LDA run on C5H8BrIN2OTe (P-1, No. 2) finished: calculated lowest direct bandgap = 1.761 eV
SevenNet-0 (machine-learned potential) run on Zr6Y2SO (Fm-3m, No. 225) finished: bulk modulus B_0 = 104 GPa
SG4 run on Cu4Y4Se3STe4 (Pm, No. 6) finished: hole conductivity effective mass (directional harmonic mean) = 0.323 m_0
HSE06 run on CaBiSe2Br (C2/m), +1.5% biaxial strain in the (001) plane finished: calculated band gap = 2.2 eV
PET-MAD-S 1.6 (machine-learned potential) run on anti-Ruddlesden–Popper Ca4As2O (I4/mmm), -0.75% biaxial strain in the (100) plane finished: strain energy per atom = 1.174 meV/atom, half-trace of the in-plane stress tensor (compression negative) = -1.136 GPa
r²SCANh run on ordered AlSe0.5S0.5 (P2_1/m, No. 11), on the lattice of Ga2SeS finished: calculated band gap = 2.0 eV
r²SCAN0 run on ZnCdGeSe4 (I-4, No. 82), -4.5% biaxial strain in the (001) plane finished: calculated lowest direct bandgap = 2.726 eV
PBEsol run on ordered Mg0.5Zn0.5S (P-4m2, No. 115), +1.5% biaxial strain in the (001) plane, other dimensions held finished: calculated band gap = 2.4 eV
PBEsol run on Ni3Ru3Ge2Si2 (Cm, No. 8) finished: calculated band gap = 0.0 eV
LDA+SOC run on pyrite-type IrO2 finished: DOS within ~0.4 eV of E_F = 0.590 states/eV per atom
G0W0+BSE run on NaP3O8 (C2/m, No. 12), -3% uniaxial strain along [001], other dimensions held finished: E_b^exc of the direct-exciton ground state = 1.441 eV, BSE refractive index at 589 nm = 1.605
MACE-MPA-0 (machine-learned potential) run on D022 Pt3V (I4/mmm, No. 139), -1.5% biaxial strain in the (100) plane finished: volume = 15 Å³/atom; vs experiment: unstrained Pt3V (I4/mmm): volume = 14.36 Å³/atom (diffraction)
TM run on PtTe2O6F2 (P-3, No. 147) (remark: doubtful: it includes the strain energy of another functional's geometry) finished: formation energy per atom = -0.9 eV atom⁻¹
rev-vdW-DF2 run on LaH2Cl (R-3m, No. 166) finished: formation energy per atom = -1.3 eV atom⁻¹
AM05 run on WSTe (F-43m, No. 216) finished: DOS within ~0.4 eV of E_F = 0.632 states/eV per atom
SevenNet-l3i5 (machine-learned potential) run on NiGe4 (P3_121, No. 152) (remark: without LO-TO splitting) finished: highest-frequency Γ mode without LO–TO splitting = 200 1/cm